Calculated properties

1. InAlAs2 (space group P-3m1), in the GaAlAs2 lattice: r²SCAN+D3(BJ) calculated VBM–CBM gap 0.00 eV
2. BaHfFe2Si2 (space group P4mm), +0.8% biaxial strain in the (100) plane: r²SCAN+rVV10 calculated VBM–CBM gap 0.00 eV
3. NbSn2S3Se3 (space group P3m1), pressure: 0.5 GPa: rev-vdW-DF2 calculated VBM–CBM gap 0.00 eV
4. SnPt2Se6 (space group P-3m1), [0001] axis strained uniaxially by +1%: PBE+D3(BJ) calculated VBM–CBM gap 0.00 eV
5. Y6ScGaN8 (space group R-3m): r2SCAN calculated VBM–CBM gap 0.72 eV
6. wurtzite aluminium nitride: HSE06@PBE calculated VBM–CBM gap 5.54 eV; vs measured: band gap 6.2 eV (2H, direct)
7. cubic perovskite caesium cadmium fluoride (space group Pm-3m), [110] axis strained uniaxially by -1%: PBE calculated VBM–CBM gap 3.33 eV
8. ZrSi5C6 (space group P3m1), on the lattice of TiSi5C6: GFN1-xTB (tight binding) calculated VBM–CBM gap 0.99 eV
9. B1 rubidium bromide: HSE06 calculated VBM–CBM gap 5.43 eV; vs measured: band gap 7.7 eV (single crystal)
10. layered perovskite KLaTiO4: HSE06 calculated VBM–CBM gap 4.09 eV; vs measured: band gap 4.09 eV (powder)
11. PtZrTiS6, atomically thin sheet: HSE03 calculated VBM–CBM gap 1.53 eV
12. Mg3Sc2N4 (space group C2/c): revTPSS calculated VBM–CBM gap 1.71 eV
13. SnSiGe2 (space group P-4m2): HSE06 calculated VBM–CBM gap 0.60 eV
14. L12 ScIn3, ε_biax = -1% in the (111) plane: PBE calculated VBM–CBM gap 0.00 eV
15. InAlP2 (space group P-4m2), [001] axis strained uniaxially by +2.4%: GW (G₀W₀@PBE) calculated VBM–CBM gap 2.15 eV; vs measured: Al0.5In0.5P (alloy, F-43m): smallest direct gap 2.69 eV (film, 5 K)
16. FeGaO2Br2, atomically thin sheet: HSE06 calculated VBM–CBM gap 2.76 eV
17. HfGeO4 (space group P2/c): PBE calculated VBM–CBM gap 3.54 eV
18. CrZrN2 (space group P4/mmm): HSE06 calculated VBM–CBM gap 0.00 eV
19. VMoGe2Si2 (space group F222), in the TiMoGe2Si2 lattice: r2SCAN calculated VBM–CBM gap 0.00 eV
20. CoTiNiAl (space group Pmmm): PBEsol calculated VBM–CBM gap 0.00 eV
21. Mg3PAs (space group Pmm2): PBE+D3 calculated VBM–CBM gap 1.21 eV
22. GaAlAs2 (space group P3m1): LDA calculated VBM–CBM gap 0.97 eV
23. GeHf5N8 (space group I-4): PW91 calculated VBM–CBM gap 1.69 eV
24. VTaO4 (space group I-4m2), -3% biaxial strain in the (110) plane, other dimensions held: PBEsol calculated VBM–CBM gap 0.00 eV
25. TaMoCN (space group Cm), on the lattice of TaNbCN: rev-vdW-DF2 calculated VBM–CBM gap 0.00 eV
26. RbAuO2 (space group Cmcm): revPBE calculated VBM–CBM gap 1.29 eV
27. magnesium silicon nitride (MgSiN2) (space group P3m1): GW (G₀W₀@PBE) calculated VBM–CBM gap 2.94 eV; vs measured: MgSiN2 (Pna21): band gap 5.6 eV (X-ray emission and absorption)
28. NbWS2Se2, atomically thin sheet, biaxial strain ε_∥ = -0.75%: PBE calculated VBM–CBM gap 0.00 eV
29. HfSnO4 (space group Cmmm), [001] axis strained uniaxially by +1%: PBE0@PBE calculated VBM–CBM gap 4.59 eV
30. sodium lanthanum titanate (NaLaTi2O6) (space group I-42m), ε_biax = -2.4% in the (001) plane: PBEsol calculated VBM–CBM gap 2.15 eV
31. GaAl5N6 (space group P3m1), in the InAl5N6 lattice: PBEsol calculated VBM–CBM gap 2.97 eV
32. GeSnS3Se (space group P3m1): HSE06 calculated VBM–CBM gap 0.57 eV